DFT results

Q: What does BLYP give for Ta-site Hf in P1 Ta1 (I41md, tetragonal) (1/18 substitution) (remark: doubtful: it includes the strain energy of another functional's geometry)?
A: The substitution energy is -0.49 eV.

Q: What does r2SCAN+rVV10 give for a two-dimensional (2D) nanosheet of Br2 Co1 Cr1 S2 (P21/m, monoclinic) (2 layers thick) (remark: doubtful)?
A: The cleavage energy is 0.32 J/m2.

Task: estimate the BEEF-vdW result for a Mo1 N2 Ta1(11-20) slab (P-6m2, hexagonal) (thickness t = 4.3 Å).
Answer: work function 4.09 eV

Q: What does r²SCAN give for C3 Sc4 (I-43d, cubic)?
A: The bulk modulus is 119 GPa.
When it is measured, the bulk modulus is 157 GPa.

Q: What does r2SCAN+rVV10 give for C-site Co in monoclinic Ag2CO3 (1/6 substitution) (remark: doubtful: the moment doesn't fit the electron count, so bands are partly filled on this k-mesh)?
A: The calculated widest gap near the Fermi level is 0.725 eV and the calculated gap between filled and empty levels is 0.000 eV.
When undoped Ag2CO3 (monoclinic, P21/m) is measured, the band gap is 2.5 eV.

Q: What does HSE06 give for the (001) surface of MnCoPt2Ni2 (P2/m) (12.7 Å film)?
A: The density of states within about 0.2 eV of the Fermi level is 0.221 states/eV per atom, the spin polarisation near the Fermi level is -15.79 % and the largest spin moment on one atom is 4.007 μB.

Task: estimate the PBEsol result for Y-site Sb in AlB2-type YSi2 (1/8 substitution).
Answer: density of states within about 0.4 eV of the Fermi level 0.522 states/eV per atom

Task: estimate the SG4 result for In-site Ag (site 1 of 3) in In8 Pd1 Y2 (P4/mmm, tetragonal) (1/24 substitution) (remark: doubtful: it includes the strain energy of another functional's geometry).
Answer: substitution energy 0.19 eV

Task: estimate the SG4 result for Sb-site Si in Ru1 Sb1 Zr1 (F-43m, cubic) (1/8 substitution).
Answer: density of states within about 0.4 eV of the Fermi level 1.117 states/eV per atom

Q: What does r2SCAN+D3(BJ) give for a sheet of PbMn2I6 (C2/m) (2 layers)?
A: The net magnetic moment is 1.11 μB/atom.

Task: estimate the HISS result for a (001) film of ZrGe3 (about 10 Å thick, with Hf for the outermost Zr).
Answer: calculated band gap 0.00 eV

Q: What does HISS give for a Cd3 S3 Te2 Zn2(010) slab (Cm, monoclinic) (thickness t = 6.3 Å)?
A: The ionization energy is 6.44 eV.

Task: estimate the HSE06 result for a Cr1 Ru3(100) slab (Imm2, orthorhombic) (thickness t = 4.0 Å) (remark: doubtful: it includes the strain energy of another functional's geometry).
Answer: surface energy 3.17 J/m2

Q: What does r2SCAN+SOC give for a C4 Hf3 W1(010) slab (C2/m, monoclinic) (thickness t = 6.4 Å) (remark: doubtful: it includes the strain energy of another functional's geometry)?
A: The surface energy is 3.30 J/m2.

Q: What does r2SCAN+D3(BJ) give for S7 Se1 Sn3 Zr1 (P3m1, trigonal)?
A: The lattice constant a is 3.683 Å and the lattice constant c is 23.82 Å.

Task: estimate the HSE06 result for the (10-10) surface of Ti6CuGa2 (P-62m) (12.6 Å film).
Answer: work function 4.03 eV

Q: What does r2SCAN+SOC give for a Ba1 La1 Si2 Zn2(11-20) slab (P-3m1, trigonal) (thickness t = 6.4 Å)?
A: The calculated band gap is 0.00 eV.

Task: estimate the optB86b-vdW result for a (101) thin film of Pt1 Si1 (~8 Å thick, outermost Pt replaced by Ni).
Answer: work function 4.69 eV

Q: What does r²SCAN give for Al3BP2As2 (Pmm2)?
A: The lattice constant a is 3.744 Å, the lattice constant b is 3.763 Å and the lattice constant c is 10.97 Å.

Q: What does HSE12 give for the (100) surface of PbCd4Te5 (Imm2) (4.6 Å film)?
A: The ionization energy is 6.02 eV.

Q: What does PBEsol give for Co1 Ni3 Pt1 (R3m, rhombohedral)?
A: The elastic constant C13 is 132.8 GPa, the elastic constant C33 is 416.4 GPa, the elastic constant C44 is 88.63 GPa, the largest spin moment on one atom is 1.794 μB, the Poisson's ratio (Hill average) is 0.299 and the longitudinal speed of sound in a polycrystal is 5.605 km/s.

Q: What does r²SCAN give for Fe2 Ge2 Y1 (I4/mmm, tetragonal)?
A: The net magnetic moment is 0.92 μB/atom.

Task: estimate the PET-OMAD-S+D3(BJ) (machine-learned potential) result for As1 Mg1 Se3 (R-3, rhombohedral).
Answer: formation energy -0.45 eV/atom

Task: estimate the r²SCAN result for Si-site Re in O2 Si1 (P6322, hexagonal) (1/12 substitution) (remark: doubtful: the cell's symmetry or starting geometry may have kept it from a lower structure).
Answer: substitution energy 8.36 eV

Q: What does rVV10 give for an Ag2 Al2 S1 Se3(100) slab (C2, monoclinic) (thickness t = 10.8 Å) (remark: doubtful: it includes the strain energy of another functional's geometry)?
A: The surface energy is 0.85 J/m2.

Task: estimate the PBEsol result for Gd1 O4 Sb1 (P2/c, monoclinic).
Answer: mean distance from Gd to its 6 nearest neighbours 2.317 Å

Task: estimate the r²SCAN result for a neutral Mg vacancy in B1 Mg2 Pt6 (P4/mmm, tetragonal) (36-atom supercell).
Answer: density of states within about 0.4 eV of the Fermi level 0.567 states/eV per atom

Q: What does MS-B86bl give for a Fe1 Pt2 W1(100) slab (I4/mmm, tetragonal) (thickness t = 7.5 Å)?
A: The calculated band gap is 0.00 eV.

Task: estimate the SevenNet-l3i5 (machine-learned potential) result for B-site Ga in AlB2-type YB2 (1/16 substitution).
Answer: substitution energy 0.91 eV

Q: What does MACE-MPA-0 (machine-learned potential) give for ordered Zr1.5Ti0.5Ge (Fmm2, orthorhombic)?
A: The bulk modulus is 112 GPa.

Q: What does r²SCAN give for a neutral interstitial Cu atom in C3 Mo1 Si2 (P63mc, hexagonal) (48-atom supercell)?
A: The largest shift of a host atom is 0.183 Å.

Task: estimate the vdW-DF2 result for TiVCrMn (P4mm) (remark: doubtful: the cells may be in different spin or electronic states, so their differences needn't come from the stated change).
Answer: density of states within about 0.2 eV of the Fermi level 0.956 states/eV per atom